[LAK] rhodochrosite (manganese carbonate): largest on-site spin moment = 4.577 μB [observed: ordered moment = 5 μB (calcite, for Mn)]
[MACE-MPA-0 (machine-learned potential)] B1 sodium hydride: formation enthalpy = -0.26 eV per atom [observed: formation enthalpy = -56.6 kJ/mol (NaCl type, 298 K)]
[LAK] willemite-II silicon nitride [I-43d, #220]: volume = 9.6 Å³/atom [observed: Si3N4 (P63/m): volume = 10.39 Å³/atom (200 K, diffraction)]
[PET-OMat-S (machine-learned potential)] In2PAs [P-4m2, #115], +2.25% biaxial strain parallel to (001): volume = 28.6 Å³/atom
[DFT-LDA] ScMnSe3 [C2/m] (remark: doubtful: it includes the strain energy of another functional's geometry): formation enthalpy = -0.70 eV per atom
[PET-MAD-S 1.6+D3(BJ) (machine-learned potential)] α-quartz GeO2 [P3121], -1.2% biaxial strain in the (0001) plane: energy relative to the unstrained structure = 0.895 meV atom⁻¹, ⟨σ∥⟩ (tension positive) = -0.908 GPa
[r2SCAN meta-GGA] Mg4ZrSnO8 (magnesium zirconium tin oxide) [P2/m, #10], +4.5% biaxial strain parallel to (001): unit-cell parameter a = 5.370 angstrom, b lattice parameter = 3.231 angstrom, length of lattice vector c = 9.625 angstrom, density = 4.327 g cm⁻³, ⟨dNN⟩ = 2.047 angstrom, minimum first-shell coordination distance d_min of Mg = 2.032 angstrom
[r2SCAN+D3(BJ)] Mo4SSe7 [Pm]: unit-cell parameter a = 5.688 angstrom, b lattice parameter = 3.285 angstrom, length of lattice vector c = 12.94 angstrom, density = 6.653 g cm⁻³, ⟨dNN⟩ = 2.494 angstrom, conventional unit-cell parameter β = 90.02 deg
[r2SCAN meta-GGA] antimony trioxide, two-dimensional (2D) nanosheet: IP = 5.93 eV
[DFT (PBE)] InAlN2 [R3m], at 1.5 GPa: calculated direct gap Eg,dir = 0.859 eV [observed: Al0.5In0.5N (alloy, wurtzite, P63mc): optical gap = 2.56 eV (film, sputtered on sapphire, degenerate n-type 10^20-10^21 cm-3, Burstein-Moss shifted)]
[DFT (PBEsol)] Fe-Co-Ni compound Fe2CoNi [Fm-3m, #225]: volume = 11.1 Å³/atom
[DFT-LDA] WMoTe4 (tungsten molybdenum telluride), two-dimensional (2D) nanosheet: lowest ω_opt(Γ) (< 0 if imaginary) = 75.00 cm^-1